Simulation summary

Cd2AsBr in #156, +0.5% biaxial strain in the (0001) plane / MACE-MPA-0+D3(BJ) (machine-learned potential) (remark: without LO-TO splitting) / top optical phonon: 209 cm-1
hafnium platinum sulfide Hf3PtS8 in #166 / PET-MAD-S 1.6 (machine-learned potential) (remark: without LO-TO splitting) / top optical phonon: 342 cm-1
cadmium gallium nitride Cd3GaN in #221, on the lattice of Zn3GaN / PET-OMAD-S (machine-learned potential) (remark: without LO-TO splitting) / top optical phonon: 680 cm-1
B20 CoSi in P213, -3% biaxial strain in the (001) plane / GGA-PBEsol (remark: without LO-TO splitting) / top optical phonon: 483 cm-1; vs experimental value: unstrained CoSi (B20 cubic, P213): highest zone-centre phonon 423.4 cm⁻¹ (single crystal, 40 K, inelastic neutron scattering)
tellurium-I / SCAN (remark: without LO-TO splitting) / top optical phonon: 131 cm-1; vs experimental value: highest zone-centre phonon 141 cm⁻¹ (Raman at room temperature)
α-titanium, +2.25% uniaxial strain along [0001], other dimensions held / LDA (remark: without LO-TO splitting) / top optical phonon: 185 cm-1
TaSbO5 in #107 / GGA-PBE (remark: without LO-TO splitting) / top optical phonon: 969 cm-1
potassium mercury antimonide KHgSb in #186 / PET-OMAD-S (machine-learned potential) (remark: without LO-TO splitting) / top optical phonon: 135 cm-1
γ-titanium monoaluminide in #123, +2.4% biaxial strain in the (100) plane, other dimensions held / GGA-PBEsol (remark: without LO-TO splitting) / top optical phonon: 277 cm-1
γ-CuBr in F-43m, -1% uniaxial strain along [111] / GFN1-xTB (tight binding) (remark: without LO-TO splitting) / top optical phonon: 170 cm-1; vs experimental value: unstrained CuBr (F-43m): highest zone-centre phonon 135 cm⁻¹ (77 K, inelastic neutron scattering)
gamma-gallium(II) selenide, +2.4% biaxial strain in the (0001) plane / LDA (remark: without LO-TO splitting) / top optical phonon: 307 cm-1; vs experimental value: unstrained GaSe (γ, R3m): highest zone-centre phonon 307.4 cm⁻¹ (single crystal, 298 K, A1 mode, Raman scattering)
ζ-Fe2N-type tungsten semicarbide, +1.6% uniaxial strain along [001] / GGA-PBEsol (remark: without LO-TO splitting) / top optical phonon: 737 cm-1
indium(III) nitride, -2.25% biaxial strain in the (0001) plane, other dimensions held / GFN1-xTB (tight binding) (remark: without LO-TO splitting) / top optical phonon: 453 cm-1; vs experimental value: InN (F-43m): highest zone-centre phonon 457 cm⁻¹ (film, Raman scattering)
Cs2AuPCl6 in #123 / PET-MAD-S 1.6 (machine-learned potential) (remark: without LO-TO splitting) / top optical phonon: 259 cm-1
anti-K2NiF4-type Ca4Sb2O / LDA (remark: without LO-TO splitting) / top optical phonon: 379 cm-1
PtAgAu2 in P2/m / MACE-MPA-0 (machine-learned potential) (remark: without LO-TO splitting) / top optical phonon: 158 cm-1